First-principles data

* In<sub>3</sub>GaTe<sub>2</sub>Se<sub>2</sub> (space group Cm), two-dimensional (2D) nanosheet, 1 layer: PBE+D3(BJ) mean distance to the nearest neighbour 2.650 Å, height between the outermost atoms 5.702 Å, lattice constant a 4.097 Å, lattice constant b 7.073 Å
* AlTaO4 (space group I41md), (110) surface, 9.2 Å film: HSE06@PBE electron affinity 4.14 eV
* B27 titanium monosilicide, (100) slab, 9.8 Å film: vdW-DF-C09 work function 2.86 eV
* Ru<sub>3</sub>Ni<sub>2</sub>Si<sub>10</sub> (space group Immm): r2SCAN+rVV10 (remark: doubtful: it includes the strain energy of another functional's geometry) energy of formation -0.33 eV/atom
* WCrSi4 (space group C2/m), (110) surface, 11.6 Å film: r2SCAN (remark: doubtful) density of states within about 0.2 eV of the Fermi level 0.470 states/eV per atom
* orthorhombic germanium monosulfide (space group Pnma), two-dimensional (2D) nanosheet, 3 layers: rev-vdW-DF2 ionization energy 5.10 eV; vs lab value: GeS (orthorhombic layered, Pnma): ionisation energy = 5.74 eV (XPS)
* Fe (space group Fm-3m): PET-OMat-S (machine-learned potential) longitudinal speed of sound in a polycrystal 5.190 km/s, transverse speed of sound in a polycrystal 3.336 km/s, elastic Debye temperature 500.8 K; vs lab value: Fe (Im-3m): longitudinal speed of sound = 5.85 km/s (plate (bulk) velocity), transverse speed of sound = 3200 m/s; Fe (α (bcc), Im-3m): Debye temperature = 470 K (ferromagnetic)
* KNaH<sub>2</sub> (space group P4/mmm), (110) slab, 7.7 Å film: PBEsol (remark: doubtful: it includes the strain energy of another functional's geometry) surface energy 0.11 J/m2
* K5NaMnCl8 (space group Immm): HSE06 (remark: doubtful: it includes the strain energy of another functional's geometry) energy of mixing from Na6MnCl8 and K6MnCl8 in the Fm-3m structure 11.34 meV/atom
* Mg<sub>2</sub>CdZnO<sub>4</sub> (space group Pmm2), neutral O monovacancy (site 2 of 4), 32-atom cell: LDA computed widest gap near the Fermi level 1.966 eV, computed gap between filled and empty levels 1.966 eV
* Ta<sub>6</sub>SnPb (space group Pm-3): PBEsol lattice constant a 5.287 Å
* SnSiC2 (space group P3m1), neutral C-on-Si antisite (site 1 of 3), 36-atom cell: PBE mean outward shift of the defect site's first shell of neighbours -0.243 Å, largest shift of a host atom 0.248 Å